{"compound": "Al4NAsSb2", "space_group": "R3m, no. 160", "method": "PET-OMAD-S (machine-learned potential)", "remark": "without LO-TO splitting", "highest-frequency Γ mode without LO–TO splitting [cm-1]": 690}
{"compound": "antiperovskite SnBa3O", "space_group": "Pm-3m, no. 221", "method": "hybrid DFT (HSE06)", "remark": "without LO-TO splitting", "highest-frequency Γ mode without LO–TO splitting [cm-1]": 165}
{"compound": "Cd4SSeTe2", "space_group": "R3m, no. 160", "system": "at p = 3 GPa", "method": "DFT-PBEsol", "remark": "without LO-TO splitting", "highest-frequency Γ mode without LO–TO splitting [cm-1]": 215}
{"compound": "Pb3Ca2O8", "space_group": "C2/m, no. 12", "system": "at p = 10 GPa", "method": "DFT (r2SCAN)", "remark": "without LO-TO splitting", "highest-frequency Γ mode without LO–TO splitting [cm-1]": 604}
{"compound": "ScGeNO2", "space_group": "Imma, no. 74", "method": "DFT-PBEsol", "remark": "without LO-TO splitting", "highest-frequency Γ mode without LO–TO splitting [cm-1]": 747}
{"compound": "Cu4Cd2S3Se3", "space_group": "P3m1, no. 156", "method": "PET-MAD-S 1.6 (machine-learned potential)", "remark": "without LO-TO splitting", "highest-frequency Γ mode without LO–TO splitting [cm-1]": 313}
{"compound": "AuRb2Cl", "space_group": "P4/mmm, no. 123", "method": "DFT (r2SCAN)", "remark": "without LO-TO splitting", "highest-frequency Γ mode without LO–TO splitting [cm-1]": 119}
{"compound": "LuYLi6As4", "space_group": "C2/m, no. 12", "system": "biaxial ε∥ = +2%, (100) plane", "method": "DFT-PBEsol", "remark": "without LO-TO splitting", "highest-frequency Γ mode without LO–TO splitting [cm-1]": 445}
{"compound": "Ca3Cd2Cu2As4", "space_group": "P-3m1", "system": "-0.75% biaxial strain in the (11-20) plane", "method": "DFT-PBEsol", "remark": "without LO-TO splitting", "highest-frequency Γ mode without LO–TO splitting [cm-1]": 242}
{"compound": "InAl4As4Sb", "space_group": "Imm2", "method": "DFT-PBEsol", "remark": "without LO-TO splitting", "highest-frequency Γ mode without LO–TO splitting [cm-1]": 363}
{"compound": "Cu2Ta", "space_group": "P6/mmm, no. 191", "method": "DFT (r2SCAN)", "remark": "without LO-TO splitting", "highest-frequency Γ mode without LO–TO splitting [cm-1]": 255}
{"compound": "Sn5S2Se3", "space_group": "R-3m, no. 166", "system": "using the Pb5S2Se3 cell parameters", "method": "DFT (r2SCAN)", "remark": "without LO-TO splitting", "highest-frequency Γ mode without LO–TO splitting [cm-1]": 200}
{"compound": "Co3Fe2Mn", "space_group": "P4/mmm, no. 123", "system": "biaxial ε∥ = -1.2%, (110) plane", "method": "MACE-MPA-0 (machine-learned potential)", "remark": "without LO-TO splitting", "highest-frequency Γ mode without LO–TO splitting [cm-1]": 263}
{"compound": "In3Se2SF3", "space_group": "R32, no. 155", "method": "DFT (r2SCAN)", "remark": "without LO-TO splitting", "highest-frequency Γ mode without LO–TO splitting [cm-1]": 377}
{"compound": "Sn2Ge2STe2Se", "space_group": "Pm", "method": "rVV10", "remark": "without LO-TO splitting", "highest-frequency Γ mode without LO–TO splitting [cm-1]": 236}
{"compound": "V2WTa2C5", "space_group": "P3m1, no. 156", "method": "PET-OMat-S (machine-learned potential)", "remark": "without LO-TO splitting", "highest-frequency Γ mode without LO–TO splitting [cm-1]": 705}
{"compound": "TaPb2O4", "space_group": "I4/mmm, no. 139", "system": "at p = 2 GPa", "method": "HSE12", "remark": "without LO-TO splitting", "highest-frequency Γ mode without LO–TO splitting [cm-1]": 586}
{"compound": "chalcopyrite InAgSe2", "system": "under uniaxial strain of -3% in the [110] direction", "method": "DFT-PBEsol", "remark": "without LO-TO splitting", "highest-frequency Γ mode without LO–TO splitting [cm-1]": 206, "experiment": "unstrained InAgSe2 (I-42d): highest zone-centre phonon = 219 cm⁻¹ (single crystal, polarised far-infrared reflectivity at room temperature)"}
{"compound": "PtCaSiGe2", "space_group": "I4mm, no. 107", "system": "+2.4% equibiaxial strain in (110), other strain components zero", "method": "DFT (r2SCAN)", "remark": "without LO-TO splitting", "highest-frequency Γ mode without LO–TO splitting [cm-1]": 346}
{"compound": "CuInSn", "space_group": "P4/nmm", "method": "DFT-PBEsol", "remark": "without LO-TO splitting", "highest-frequency Γ mode without LO–TO splitting [cm-1]": 169}
{"compound": "CrCa2SbO6", "space_group": "C2/m, no. 12", "method": "PET-OMat-S (machine-learned potential)", "remark": "without LO-TO splitting", "highest-frequency Γ mode without LO–TO splitting [cm-1]": 723}
{"compound": "Cd3GeI8", "space_group": "R-3m", "system": "+0.5% biaxial strain in the (0001) plane", "method": "r²SCAN+rVV10", "remark": "without LO-TO splitting", "highest-frequency Γ mode without LO–TO splitting [cm-1]": 151}
{"compound": "NiFrH", "space_group": "Cmcm, no. 63", "method": "PET-MAD-S 1.6 (machine-learned potential)", "remark": "without LO-TO splitting", "highest-frequency Γ mode without LO–TO splitting [cm-1]": 1453}
{"compound": "rhombohedral GeTe", "method": "DFT-PBEsol", "remark": "without LO-TO splitting", "highest-frequency Γ mode without LO–TO splitting [cm-1]": 124, "experiment": "highest zone-centre phonon = 122 cm⁻¹ (rhombohedral, A1 mode, Raman)"}